B1 CdSe, -1% equibiaxial strain in (001) by HSE06 hybrid DFT (remark: doubtful) → calculated VBM–CBM gap 0.48 eV; vs experiment: unstrained CdSe (hexagonal (α)): band gap 1.7 eV (direct)
Ba2ZrTiS6 (Fm-3m) by rSCAN → calculated VBM–CBM gap 0.24 eV
cubic IrTaGe (F4̄3m, #216) by mTASK → calculated VBM–CBM gap 1.46 eV; vs experiment: band gap 1.64 eV (cubic half-Heusler (LiAlSi-type), ceramic, 300 K, UV-vis diffuse reflectance)
orthorhombic ordered Mg₀.₅Cd₀.₅Se₀.₂₅Te₀.₇₅ (Fmm2, #42) by GW (G0W0 from HSE06) → calculated VBM–CBM gap 2.69 eV
rhombohedral ordered MgSe₀.₅Te₀.₅ (R3̄m, #166) by r²SCAN0 → calculated VBM–CBM gap 2.20 eV
tetragonal Zn₃NiAg₄ (P4/mmm, #123) by BEEF-vdW → calculated VBM–CBM gap 0.00 eV
CaCd2C3N6 (C2/m) by r2SCAN meta-GGA → calculated VBM–CBM gap 3.05 eV
cubic ordered Sc₃Al₀.₅Ga₀.₅N (Fm3̄m, #225) by MS1 → calculated VBM–CBM gap 0.00 eV
tetragonal RuW₄ (I4/mmm, #139) by HSE06 hybrid DFT → calculated VBM–CBM gap 0.00 eV
B2AsSb (R3m), +3% uniaxial strain along [1-100], other dimensions held by HSE06 hybrid DFT → calculated VBM–CBM gap 1.15 eV
rhombohedral PbCsBr₃ (R3̄c, #167), +3% equibiaxial strain in (0001) by HSE06 hybrid DFT → calculated VBM–CBM gap 2.61 eV
Hf2Zr2S3Se5 (P3m1), +3% biaxial strain in the (0001) plane, other dimensions held by HSE06+D3(BJ) → calculated VBM–CBM gap 1.11 eV